potassium lutetium oxide KLuO₂ (R3̄m) by PBEsol+D4 => lowest optical phonon at the zone centre (negative if imaginary) 105.1 cm⁻¹, mean electronic relative permittivity 3.749, long-wavelength refractive index (mean over directions) 1.936, birefringence (extraordinary less ordinary index) -0.161
chalcopyrite magnesium silicon arsenide, +1.6% biaxial strain in the (100) plane by DFT-HSE06 => calculated band gap 1.94 eV; vs lab value: unstrained MgSiAs2 (I-42d): optical gap = 1.83 eV (at an unstated temperature)
h-BN (P63/mmc), +4.5% shear strain between [1-100] and [0001] by vdW-DF3-opt2 => calculated smallest direct gap 4.353 eV; vs lab value: BN (hexagonal (layered), P63/mmc): smallest direct gap = 6.42 eV (film, 300 K, photocurrent excitation spectroscopy)
lithium silver bismuth fluoride Li₂AgBiF₆ (R3) by DFT-r2SCAN (remark: without LO-TO splitting) => top optical phonon 427 cm-1
Cu2GeS3 (Imm2) by DFT-r2SCAN => energy of formation -0.43 eV/atom; vs lab value: Cu2GeS3 (Cc): formation enthalpy = -213.7 kJ/mol (298 K, EMF with Cu4RbCl3I2 solid electrolyte)
cobalt chromium selenide Co₂CrSe₄ (P4̄2m), on the lattice of Co2CrS4 by vdW-DF-cx => net moment 0.23 μB/atom
Zr4AgGa (I422) by SG4 => volume 20.2 Å³/atom
SrPbS2 (P4/mmm) by MS1 => energy of formation -1.42 eV/atom
copper aluminum ditelluride (CuAlTe₂) (P4̄m2) by SCAN+rVV10 => energy of formation -0.35 eV/atom
BeCdSeTe (Cc) by DFT-HSE06 => calculated band gap 2.59 eV
CaO2 (C2/c), -4.5% biaxial strain in the (001) plane by DFT-PBEsol => energy relative to the unstrained cell 34.61 meV/atom, mean in-plane stress, positive in tension -10.40 GPa
calcium beryllium zinc oxide CaBeZn₂O₄ (I4̄2m) by DFT-r2SCAN (remark: doubtful: it relaxed to a cell whose proportions differ from the given one's by over 8%; without LO-TO splitting) => top optical phonon 695 cm-1
CdI2-type silicon disulfide, -1% uniaxial strain along [11-20] by rVV10 => energy relative to the unstrained cell 1.050 meV/atom, uniaxial stress, positive in tension -1.827 GPa
Hf3TaN4 (P4/mmm) by DFT-HSE06 => calculated band gap 0.00 eV
TiCu3 (Pmmn), -3% uniaxial strain along [010] by DFT-PBEsol (remark: without LO-TO splitting) => top optical phonon 279 cm-1
Nb₅Sn intermetallic (Cmmm) by MACE-MPA-0 (machine-learned potential) => energy of formation -0.09 eV/atom
diiron arsenide (Fe₂As) (P4/nmm) by DFT (LDA) => net moment 1.21 μB/atom
Ta₃WMo₂ intermetallic (P4/mmm) by PET-OMat-S (machine-learned potential) => shear modulus (Hill average) 62.09 GPa, Young's modulus (Hill average) 170.7 GPa, elastic constant C11 344.5 GPa, elastic constant C12 166.8 GPa, elastic constant C13 167.3 GPa, elastic constant C33 346.6 GPa
IrPdCuGa intermetallic (F4̄3m), at 5 GPa by MS2 => density of states within about 0.2 eV of the Fermi level 0.349 states/eV per atom, mean Fermi velocity 5.674 10⁵ m/s
NaScBi2O6 (R3), +1.5% biaxial strain in the (0001) plane by DFT-r2SCAN => lowest optical phonon at the zone centre (negative if imaginary) 108.3 cm⁻¹
HgZn₃STe₃ (P3m1) by DFT-PBEsol => energy of formation -0.35 eV/atom
wurtzite CdSe (P63mc) by DFT-PBEsol => lowest optical phonon at the zone centre (negative if imaginary) 32.98 cm⁻¹, mean lattice thermal conductivity at 300 K 7.791 W/(m K), lattice thermal conductivity along the c axis at 300 K 8.305 W/(m K), mean lattice thermal conductivity at 300 K with a single isotope of each element 8.003 W/(m K); vs lab value: thermal conductivity = 0.09 W/(cm K), or 9 W/(m K) (wurtzite, 300 K), thermal conductivity = 6.9 W/(m K) (hexagonal, point group 6mm, single crystal, along c, 293 K)
ZrWS₃Te (P3m1) by rVV10 => energy of formation -0.82 eV/atom
Sc₂O₂ClBr (P4mm) by SOGGA => bulk modulus 33 GPa